Simulation summary

HHgOF (Pnma, No. 62) was studied in DFT (r2SCAN) (remark: without LO-TO splitting), where its top zone-centre optical mode equals 3461 cm⁻¹. Ba$_{2}$AgAuO$_{4}$ (C2/m, No. 12) (in the Sr$_{2}$AgAuO$_{4}$ lattice) was studied in DFT (r2SCAN) (remark: without LO-TO splitting), where its top zone-centre optical mode equals 644 cm⁻¹. Cs4SeTe (R-3m) was studied in DFT (r2SCAN) (remark: without LO-TO splitting), where its top zone-centre optical mode equals 95 cm⁻¹. Within DFT (r2SCAN), CaIrO3-type MgGeO$_{3}$ (remark: without LO-TO splitting) is found to have a top zone-centre optical mode of 754 cm⁻¹. Experimentally, MgGeO3 (R-3) has a highest zone-centre phonon of 719 cm⁻¹ (powder, 293 K, Raman spectroscopy). Within DFT (PBEsol), chalcopyrite-type ZnGeP$_{2}$ (-0.5% equibiaxial strain in (110)) (remark: without LO-TO splitting) is found to have a top zone-centre optical mode of 390 cm⁻¹. In experiments on unstrained ZnGeP2 (I-42d), the highest zone-centre phonon is 399 cm⁻¹ (optical phonon spectroscopy). NiCuTe (F-43m) (at 20 GPa) was studied in DFT-LDA (remark: without LO-TO splitting), where its top zone-centre optical mode equals 292 cm⁻¹. RbKCaH$_{4}$ (I4mm, No. 107) was studied in DFT (r2SCAN) (remark: without LO-TO splitting), where its top zone-centre optical mode equals 1211 cm⁻¹. Within r2SCAN+D3(BJ), InAlCl$_{6}$ (C2, No. 5) (remark: without LO-TO splitting) is found to have a top zone-centre optical mode of 374 cm⁻¹. Zr$_{2}$VFe$_{3}$ (R$\bar{3}$m, No. 166) was studied in PET-OMat-S (machine-learned potential) (remark: without LO-TO splitting), where its top zone-centre optical mode equals 318 cm⁻¹. Within DFT (PBEsol), AgCuSb (F-43m) (-1.5% biaxial strain in the (001) plane) (remark: without LO-TO splitting) is found to have a top zone-centre optical mode of 191 cm⁻¹. Within optB88-vdW, Pb$_{3}$SnSeTe$_{3}$ (P4/mmm, No. 123) (+1% equibiaxial strain in (001)) (remark: without LO-TO splitting) is found to have a top zone-centre optical mode of 112 cm⁻¹. Within PET-OMat-S (machine-learned potential), Li$_{6}$YLuAs$_{4}$ (C2/m, No. 12) (+3% equibiaxial strain in (100), other strain components zero) (remark: without LO-TO splitting) is found to have a top zone-centre optical mode of 415 cm⁻¹. Al$_{5}$P$_{2}$As$_{3}$ (C2, No. 5) was studied in GFN1-xTB (tight binding) (remark: without LO-TO splitting), where its top zone-centre optical mode equals 406 cm⁻¹. W$_{3}$Mo$_{3}$Al$_{2}$ (P$\bar{4}$m2, No. 115) was studied in hybrid DFT (HSE06) (remark: without LO-TO splitting), where its top zone-centre optical mode equals 361 cm⁻¹. Rh$_{3}$Zn$_{2}$Sb (P$\bar{3}$m1, No. 164) was studied in DFT (PBEsol) (remark: without LO-TO splitting), where its top zone-centre optical mode equals 206 cm⁻¹. WRuAg2 (I-4m2) was studied in HSE12s (remark: without LO-TO splitting), where its top zone-centre optical mode equals 214 cm⁻¹.